crystal & space group & case & functional & remark & result & observed \\
\hline
Ca4PbTe5 & I4/mmm & (100) facet, 6.7 Å thick layer & HSE06 & - & electron affinity (EA) 4.02 eV & - \\
NiRuSi & P3m1 & Pt_Ru (next to 5 Ni, 3 Ru and 6 Si), with 16.7% platinum & HSE06 & - & D(E) averaged from about 0.4 eV below to about 0.4 eV above E_F 0.367 states/eV per atom & - \\
SrCO3 & R32 & - & r2SCAN & - & atomic volume 14.5 Å³ per atom & SrCO3 (Pnma): volume = 12.76 Å³/atom (diffraction) \\
Ag2GeS3 & Imm2 & - & HSE06 & - & calculated minimum vertical band gap 1.016 eV & Ag2GeS3 (Cmc21): smallest direct gap = 2.13 eV (powder, UV-vis diffuse reflectance) \\
Ba4O3 & P-43m & Sr_Ba, on 1 of 16 sublattice sites & vdW-DF3-opt1 & - & calculated largest gap near E_F 0.940 eV; calculated energy gap between occupied and unoccupied states 0.153 eV & - \\
La2BiTe & R-3m & (11-20) surface, 9.2 Å film & HSE06 & - & work function Φ 3.09 eV & - \\
CrPd6V & P4/mmm & neutral C_i, 32-atom host supercell & MVS & - & D(E) averaged from about 0.4 eV below to about 0.4 eV above E_F 0.920 states/eV per atom; near-E_F spin polarization 56.54 %; net spin magnetization integrated over the cell 18.3 Bohr magnetons; largest on-site spin moment 3.575 Bohr magnetons & - \\
V4MoAl & P4/mmm & Tl substituting for Al, 1 in 4 & r2SCAN & - & cell parameter a 3.094 angstrom; length of lattice vector c 8.927 angstrom; average bond length at the dopant site (14 nearest neighbors) 2.882 angstrom; volumetric strain based on volume per atom 2.251 % & - \\
Al2Ga3P4Sb & Imm2 & - & PET-OMat-S (machine-learned potential) & without LO-TO splitting & highest Γ-point phonon frequency 427 cm-1 & - \\
Ag3Au5Ti4 & Imm2 & - & AM05 & doubtful: it includes the strain energy of another functional's geometry & mixing energy relative to TiAg2 and TiAu2 in the P4/nmm structure -3.810 meV atom⁻¹ & - \\
S3SeSi2 & Cm & O_S (site 1 of 3), with 4.17% oxygen & HSE06+D3 & - & cell parameter a 11.68 angstrom; lattice parameter b 5.569 angstrom; length of lattice vector c 5.645 angstrom; average bond length at the dopant site (2 nearest neighbors) 1.666 angstrom; volumetric strain based on volume per atom -1.139 % & - \\
Ba2BO3Br & P-3m1 & - & r2SCAN & - & cell parameter a 5.529 angstrom; length of lattice vector c 11.06 angstrom & a = 5.516, c = 11.019 Å \\
AuSnSb & Pbca & - & r2SCAN & - & atomic volume 25.3 Å³ per atom & - \\
Ti12In3Sn & Pmmm & Cd substituting for In (site 1 of 2), 1 in 6 & r2SCAN & - & cell parameter a 5.225 angstrom; lattice parameter b 5.230 angstrom; length of lattice vector c 10.46 angstrom; average bond length at the dopant site (12 nearest neighbors) 2.909 angstrom; volumetric strain based on volume per atom -0.297 % & - \\
Cu4FeS3Se & Cm & - & MACE-MPA-0 (machine-learned potential) & - & atomic volume 17.5 Å³ per atom & - \\
F5InZn & C2/c & Cl_F (site 1 of 3), on 1 of 20 sublattice sites & GAM & - & calculated largest gap near E_F 3.473 eV; calculated energy gap between occupied and unoccupied states 3.473 eV & - \\